Calculated properties

| crystal | space group | case | theory | atomic volume [Å3/atom] | measured |
|---|---|---|---|---|---|
| alpha-germanium(II) telluride | - | +1.5% biaxial strain in the (0001) plane | MACE-MPA-0 (machine-learned potential) | 28.9 | unstrained GeTe (Fm-3m): volume = 27.16 Å³/atom (diffraction) |
| trigonal ordered Ta$_{0.5}$Nb$_{0.5}$N | P3m1, no. 156 | - | MACE-MPA-0 (machine-learned potential) | 10.8 | - |
| trigonal Mo$_{3}$IrCuAl$_{3}$ | P3m1, no. 156 | - | PET-MAD-S 1.6 (machine-learned potential) | 15.6 | - |
| monoclinic In$_{4}$NPAs$_{2}$ | Pm, no. 6 | +1.2% uniaxial strain along [010] | PBEsol+D3 | 23.9 | - |
| rhombohedral SrSc$_{2}$SnO$_{6}$ | R32, no. 155 | at 4 GPa | PET-MAD-S 1.6 (machine-learned potential) | 12.5 | - |
| hexagonal carborundum | P6$_{3}$/mmc, no. 194 | - | LDA | 16.3 | SiC (R3m): volume = 10.35 Å³/atom (diffraction) |
| monoclinic ordered Mg$_{0.25}$Zn$_{0.75}$O | Cm, no. 8 | +2.4% biaxial strain in the (100) plane | r2SCAN | 12.0 | - |
| monoclinic Si$_{2}$GeC | Cm, no. 8 | at 4 GPa | PBEsol | 14.6 | - |